{"formula": "Mg2Hg2Se3Te", "sg": "Cm", "xc": "PET-MAD-S 1.6 (machine-learned potential)", "bulk modulus [GPa]": 43}
{"formula": "rock-salt ZnTe", "sg": "Fm-3m", "xc": "r2SCAN", "volume [Å³/atom]": 23.4, "observed": "ZnTe (F-43m): volume = 28.22 Å³/atom (diffraction)"}
{"formula": "ZnSiN2", "sg": "P3m1", "case": "+1.5% biaxial strain in the (0001) plane", "xc": "PBE", "computed band gap [eV]": 0.63}
{"formula": "Ti (titanium)", "sg": "#229", "xc": "PBE", "remark": "doubtful: the cell is unstable against strain in DFT", "elastic constant C11 [GPa]": 92.25, "elastic constant C12 [GPa]": 113.2, "elastic constant C44 [GPa]": 41.39}
{"formula": "GaSb (gallium antimonide)", "case": "[111] axis strained uniaxially by -3%", "xc": "PBEsol", "volume [Å³/atom]": 28.1}
{"formula": "Mo₂GeO₂", "case": "nanosheet", "xc": "PBE", "density of states within about 0.2 eV of the Fermi level [states/eV per atom]": 0.934}
{"formula": "perovskite cesium cadmium fluoride", "case": "applied [001]–[110] shear of +1.2%", "xc": "HSE06@PBE", "computed band gap [eV]": 5.22}
{"formula": "KNa₂AuO₂", "sg": "#107", "xc": "PBEsol", "formation energy [eV/atom]": -1.09}
{"formula": "AgCu₂In", "sg": "#216", "xc": "r2SCAN", "density of states within about 0.2 eV of the Fermi level [states/eV per atom]": 0.253, "mean Fermi velocity [10⁵ m/s]": 13.50}
{"formula": "cubic Laves phase MgZn₂", "case": "-3% biaxial strain parallel to (001), zero out-of-plane strain", "xc": "PBEsol", "density of states within about 0.2 eV of the Fermi level [states/eV per atom]": 0.221, "mean in-plane stress, positive in tension [GPa]": -6.395}
{"formula": "K₅LiSe₃", "sg": "#189", "case": "pressurized to 1 GPa", "xc": "r2SCANh", "computed smallest direct gap [eV]": 2.420}
{"formula": "Ti₂CoNiSi₂", "sg": "#11", "xc": "RPBE", "remark": "doubtful: it includes the strain energy of another functional's geometry", "formation energy [eV/atom]": -0.79}
{"formula": "NbW₃S₈", "sg": "#25", "case": "[001] axis strained uniaxially by -1.2%", "xc": "PBE", "density of states within about 0.4 eV of the Fermi level [states/eV per atom]": 0.229}
{"formula": "GaBNP", "sg": "P-6m2", "xc": "PBE+D4", "volume [Å³/atom]": 14.5}
{"formula": "CrVO4", "sg": "Cmmm", "xc": "PBEsol", "density of states within about 0.2 eV of the Fermi level [states/eV per atom]": 0.345, "spin polarisation near the Fermi level [%]": 85.89, "largest spin moment on one atom [μB]": 2.013, "observed": "CrVO4 (CrVO4 type, Cmcm): ordered moment = 2.1 μB (for Cr, neutron diffraction)"}
{"formula": "WMoSe₂Te₂", "sg": "#156", "case": "+2.25% biaxial strain parallel to (0001), zero out-of-plane strain", "xc": "r2SCAN+rVV10", "lowest optical phonon at the zone centre (negative if imaginary) [cm⁻¹]": 13.52}
{"formula": "Cs₂AuInBr₆", "sg": "#123", "xc": "PET-OMAD-S (machine-learned potential)", "volume [Å³/atom]": 32.6}
{"formula": "ω-tantalum", "sg": "#191", "xc": "r2SCAN", "remark": "without LO-TO splitting", "highest zone-center phonon frequency [cm-1]": 153}
{"formula": "NbCo₂Al", "sg": "#123", "xc": "r2SCAN", "density of states within about 0.2 eV of the Fermi level [states/eV per atom]": 0.684, "mean Fermi velocity [10⁵ m/s]": 4.083}
{"formula": "HfTi2NbSi4", "sg": "Pmmm", "xc": "r2SCAN", "longest distance from Nb to its first shell of neighbours [Å]": 2.921}
{"formula": "h-magnesium oxide", "case": "starting prototype: wurtzite", "xc": "PBEsol", "energy relative to the P63/mmc structure [meV/atom]": 0.00}
{"formula": "MAX-phase Mo₂GaC", "xc": "WC", "density of states within about 0.2 eV of the Fermi level [states/eV per atom]": 0.568}
{"formula": "NiAg", "sg": "#123", "case": "using the NiCu cell parameters", "xc": "PBE", "mean distance to the nearest neighbour [Å]": 2.506, "mean distance from the Ag site to its 12 nearest neighbours [Å]": 2.522}
{"formula": "CaCu5-type LaCo5", "sg": "P6/mmm", "case": "+2% biaxial strain in the (0001) plane, other dimensions held", "xc": "PBE", "mean distance to the nearest neighbour [Å]": 2.555, "shortest distance from Co to its first shell of neighbours [Å]": 2.472, "longest distance from Co to its first shell of neighbours [Å]": 2.568}
{"formula": "Hf₈C₅", "sg": "#166", "case": "+2% biaxial strain parallel to (0001), zero out-of-plane strain", "xc": "LDA", "density of states within about 0.4 eV of the Fermi level [states/eV per atom]": 0.425}
{"formula": "VMn₂Sn", "sg": "#225", "xc": "WC", "remark": "doubtful: it includes the strain energy of another functional's geometry", "formation energy [eV/atom]": -0.05}
{"formula": "Na₂PtO₂", "sg": "#71", "case": "-2.4% biaxial strain parallel to (001)", "xc": "PET-OMAD-S (machine-learned potential)", "lowest optical phonon at the zone centre (negative if imaginary) [cm⁻¹]": 130.3}
{"formula": "InGa₃As₂Sb₂", "sg": "#156", "case": "+2.4% biaxial strain parallel to (0001)", "xc": "PBE", "volume [Å³/atom]": 29.5}
{"formula": "In₂GaAlN₄", "sg": "#156", "case": "+1% biaxial strain parallel to (0001)", "xc": "GFN1-xTB (tight binding)", "energy relative to the unstrained cell [meV/atom]": 1.254, "mean in-plane stress, positive in tension [GPa]": 1.493}
{"formula": "PbNbO3", "sg": "Pm-3m", "case": "-1.2% biaxial strain in the (001) plane", "xc": "PBEsol", "density of states within about 0.2 eV of the Fermi level [states/eV per atom]": 0.387, "energy relative to the unstrained cell [meV/atom]": 4.618, "mean in-plane stress, positive in tension [GPa]": -4.768}
{"formula": "marcasite-type RuP2", "sg": "Pnnm", "case": "+2% uniaxial strain along [100]", "xc": "r2SCAN", "longest distance from Ru to its first shell of neighbours [Å]": 2.386, "mean transverse strain [%]": -0.547}
{"formula": "FeTeSe", "sg": "#31", "case": "[010] axis strained uniaxially by +0.75%", "xc": "PBE", "computed band gap [eV]": 0.19}